crystal	symmetry	system	theory	result	lab value
La2YScO6	P-6m2	-3% uniaxial strain along [0001], other dimensions held	B3PW91	theoretical lowest direct bandgap 3.415 eV	-
Cu2HgSiS4	I-42m	at 6 GPa	DFT (r2SCAN)	theoretical lowest direct bandgap 0.902 eV	-
SbN9	R-3	at 1 GPa	HSE12s	theoretical lowest direct bandgap 3.728 eV; 50th-percentile optical transition energy 6.746 eV	-
Nb3VS10	Pm	-	LAK	theoretical lowest direct bandgap 1.078 eV	-
In3GaBN5	R3m	-	hybrid DFT (HSE06)	theoretical lowest direct bandgap 1.085 eV	-
Mg2Cd2ZnSe5	Cm	-	B1WC	theoretical lowest direct bandgap 2.304 eV	-
rhombohedral YOI	R-3m, no. 166	(0001)-plane biaxial strain: +1.2%	vdW-DF	theoretical lowest direct bandgap 2.893 eV	-
monoclinic BiSbSe3	C2/m, no. 12	-	HSE06+D3	theoretical lowest direct bandgap 1.162 eV	-
Li2HgSiSSe3	Cm	-	GW (G₀W₀@PBEsol)	theoretical lowest direct bandgap 2.567 eV	-
trigonal Sn3Br4I2	P-3m1, no. 164	(0001) plane strained biaxially by +2%, remaining dimensions unchanged	hybrid DFT (HSE06)	theoretical lowest direct bandgap 2.700 eV	-
MgAl2O4	R3m	-1.2% uniaxial strain along [11-20]	hybrid DFT (HSE06)	theoretical lowest direct bandgap 6.685 eV; energy relative to the unstrained structure 1.256 meV atom⁻¹; uniaxial stress (+ tensile, − compressive) -3.594 GPa	-
triclinic MgLiCuGeSTe3	P1, no. 1	-	r²SCANh	theoretical lowest direct bandgap 1.509 eV; 50th-percentile optical transition energy 5.033 eV	-
tetragonal Tl4CdHgSi2Se8	P-42m, no. 111	lattice parameters set to Tl4CdHgSi2Te8 values	DFT-PBEsol	theoretical lowest direct bandgap 0.978 eV	-
rhombohedral CdSe	R-3m, no. 166	-	HSE06+D3	theoretical lowest direct bandgap 1.681 eV; directionally averaged hole effective mass (harmonic mean) 0.612 m₀	CdSe (P63mc): hole mass = 0.6 m_e (density-of-states); CdSe (α, P63mc): band gap = 1.74 eV (298 K)
corundum-type In2O3	R-3c	-3% uniaxial strain along [1-100]	DFT (r2SCAN)	theoretical lowest direct bandgap 1.774 eV	unstrained In2O3 (Ia-3): band gap = 2.7 eV
trigonal In3AlP3As	P3m1, no. 156	(0001)-plane biaxial strain: -0.75%	hybrid DFT (HSE06)	theoretical lowest direct bandgap 1.403 eV; directionally averaged hole effective mass (harmonic mean) 0.233 m₀; energy relative to the unstrained structure 1.366 meV atom⁻¹; mean in-plane stress σ∥ (positive = tensile) -1.166 GPa	-
chalcopyrite AgAlS2	I-42d, no. 122	-	BEEF-vdW	theoretical lowest direct bandgap 2.098 eV	band gap = 3.13 eV (single crystal, room-temperature gap)
triclinic C6Al2Cl10N2S4	P-1, no. 2	-	HSE06+D3(BJ)	theoretical lowest direct bandgap 1.418 eV; directionally averaged hole effective mass (harmonic mean) 3.334 m₀	-
rhombohedral CsIF6	R-3, no. 148	-	DD-r²SCANH	theoretical lowest direct bandgap 7.874 eV; 50th-percentile optical transition energy 12.38 eV	-
InOBr	Pmmn	on the lattice of TlOBr	DSH	theoretical lowest direct bandgap 4.344 eV	-
orthorhombic Ge2H6O2Se	Cmcm, no. 63	-	HLE17	theoretical lowest direct bandgap 3.225 eV	-
hexagonal Xe	P6_3/mmc, no. 194	(0001) plane strained biaxially by -3.6%, remaining dimensions unchanged	DFT (LDA)	theoretical lowest direct bandgap 5.833 eV	unstrained Xe (fcc, Fm-3m): band gap = 9.3 eV
rhombohedral AsCl3	R-3, no. 148	under 8 GPa pressure	evGW0@PBEsol	theoretical lowest direct bandgap 4.872 eV	-
monoclinic GaAlAs2	C2/m, no. 12	lattice parameters set to GaAlP2 values	B3LYP	theoretical lowest direct bandgap 1.567 eV	-